| Formula | Symmetry | Case | Method | Remark | Result | experiment |
|---|---|---|---|---|---|---|
| Rb2P3 | Fmmm, No. 69 | neutral point defect V_{P} (site 2 of 2), 30-atom host supercell | DFT-PBEsol | - | calculated maximum bandgap in the neighbourhood of the Fermi energy 0.484 eV; calculated E_LUMO − E_HOMO 0.097 eV | - |
| YWB4 | Pbam, No. 55 | - | r2SCAN+SOC | - | calculated maximum bandgap in the neighbourhood of the Fermi energy 0.285 eV; calculated E_LUMO − E_HOMO 0.285 eV | - |
| zirconium trisulphide | P2_1/m, No. 11 | - | HSE06+D3(BJ) | - | calculated maximum bandgap in the neighbourhood of the Fermi energy 1.879 eV; calculated E_LUMO − E_HOMO 1.879 eV | band gap 2.0 eV (roughly, at an unstated temperature) |
| ordered Sc0.5Al0.5N | Pm, No. 6 | neutral point defect V_{Al} (site 3 of 4), 32-atom host supercell | DD-r2SCANH | doubtful: the cell, or its vacuum, may be too small for this result | calculated maximum bandgap in the neighbourhood of the Fermi energy 2.244 eV; calculated E_LUMO − E_HOMO 2.244 eV; total spin moment m_s of the cell 1 μB; maximum spin magnetic moment on a single atom 0.267 μB | - |
| hexagonal yttrium sesquioxide | P-3m1, No. 164 | point defect Rh_{Y}, site fraction 1/12 | DD-RSH-CAM | - | calculated maximum bandgap in the neighbourhood of the Fermi energy 5.839 eV; calculated E_LUMO − E_HOMO 5.839 eV | undoped Y2O3 (Ia-3): band gap 5.6 eV (approximate value) |
| BeZnS2 | I-42d, No. 122 | - | LAK | - | calculated maximum bandgap in the neighbourhood of the Fermi energy 3.985 eV; calculated E_LUMO − E_HOMO 3.985 eV | - |
| ordered In0.5Ga0.5P0.75As0.25 | Cm, No. 8 | point defect Si_{In} (next to 1 As and 3 P), Si doping level: 12.5% | DFT (LDA) | - | calculated maximum bandgap in the neighbourhood of the Fermi energy 0.357 eV; calculated E_LUMO − E_HOMO 0.000 eV | - |
| ZnRhF6 | R-3, No. 148 | point defect Bi_{Rh}, site fraction 1/4 | r2SCAN+rVV10 | - | calculated maximum bandgap in the neighbourhood of the Fermi energy 1.755 eV; calculated E_LUMO − E_HOMO 0.000 eV | - |
| double perovskite MgLa2GeO6 | - | point defect Zr_{La}, site fraction 1/6 | HSEsol | - | calculated maximum bandgap in the neighbourhood of the Fermi energy 4.923 eV; calculated E_LUMO − E_HOMO 0.255 eV; total spin moment m_s of the cell 1 μB; maximum spin magnetic moment on a single atom 0.651 μB | - |
| BaAg2SiSTe3 | P1, No. 1 | neutral point defect S_{Te} (site 2 of 3), 32-atom host supercell | DSH | - | calculated maximum bandgap in the neighbourhood of the Fermi energy 1.585 eV; calculated E_LUMO − E_HOMO 1.585 eV | - |
| mcbirneyite (copper(II) orthovanadate) | - | point defect Sn_{V}, site fraction 1/4 | HISS | doubtful | calculated maximum bandgap in the neighbourhood of the Fermi energy 1.863 eV | undoped Cu3V2O8 (P-1): band gap 2.18 eV (powder, diffuse reflectance) |
| La2NiGeO6 | C2/m, No. 12 | point defect Si_{Ge}, site fraction 1/4 | DFT-HSE06 | not the ground state | calculated maximum bandgap in the neighbourhood of the Fermi energy 4.338 eV; calculated E_LUMO − E_HOMO 4.338 eV; total spin moment m_s of the cell 8 μB; maximum spin magnetic moment on a single atom 1.740 μB | - |